DFT results

Formula & Space group & Case & Functional & Remark & Volume [Å³/atom] & experiment \\
\hline
YClIBr & C2 & - & rVV10 & - & 36.7 & - \\
LiTaTe$_2$ & No. 194 & - & HSE06 & - & 22.3 & - \\
ScLuO3 & P-6m2 & - & r²SCAN & - & 15.9 & - \\
W$_2$Ru$_2$CN & No. 44 & - & PBEsol & - & 11.8 & - \\
Hf4CN2 & I-4m2 & - & r2SCAN+D3(BJ)-ATM+SOC & - & 13.4 & - \\
NbTaMo$_4$ & No. 65 & - & PBEsol & - & 16.0 & - \\
LiHfNO & No. 187 & - & SCAN & - & 11.8 & - \\
TaPt3 & Pm-3m & - & OFR2 & - & 15.5 & TaPt3 (Pmmn): volume = 15.39 Å³/atom (diffraction) \\
SrCaZrPbO6 & R3 & - & PBEsol & - & 13.9 & - \\
KAsF$_4$ & No. 5 & +1.5% biaxial strain in the (001) plane & r²SCAN & - & 17.3 & - \\
Sr$_2$MgZr$_3$N$_6$ & No. 12 & - & r²SCAN & - & 13.8 & - \\
Li$_4$RaSb$_2$ & No. 166 & - & PBEsol & - & 24.8 & - \\
Cu$_2$InAlSSe$_3$ & No. 1 & - & r²SCAN & - & 22.2 & - \\
ZnAl$_2$SeTe$_3$ & No. 1 & - & PBEsol & - & 28.3 & - \\
BeZnTe$_2$ & No. 160 & +1.2% biaxial strain in the (0001) plane & r²SCAN & - & 26.1 & - \\
CsLi$_2$BiBr$_6$ & No. 148 & +0.5% biaxial strain in the (10-10) plane & SevenNet-0 (machine-learned potential) & - & 38.7 & - \\
Pb$_3$Sn$_2$Se$_5$ & No. 166 & - & HSE06 & - & 28.5 & - \\
B2 PdCu & - & - & HSE06 & - & 13.5 & volume = 13.34 Å³/atom (diffraction) \\
YZr$_3$ & No. 25 & - & PBEsol & - & 24.1 & - \\
K3AlP2 & Ibam & +2.4% biaxial strain in the (001) plane & vdW-DF-cx & - & 29.6 & unstrained K3AlP2 (P-1): volume = 29.67 Å³/atom (diffraction) \\
Zn$_4$Te$_3$Se & No. 8 & - & MACE-MPA-0 (machine-learned potential) & doubtful: this method may have relaxed the cell to another structure than the given one & 32.4 & - \\
MgZnSeTe & No. 160 & -1.6% biaxial strain in the (0001) plane & r²SCAN & - & 27.0 & - \\
SrMgScPt$_2$ & No. 119 & - & r²SCAN & - & 22.4 & - \\
SrLa2S2H4 & I4/mmm & - & HSE06 & - & 17.5 & - \\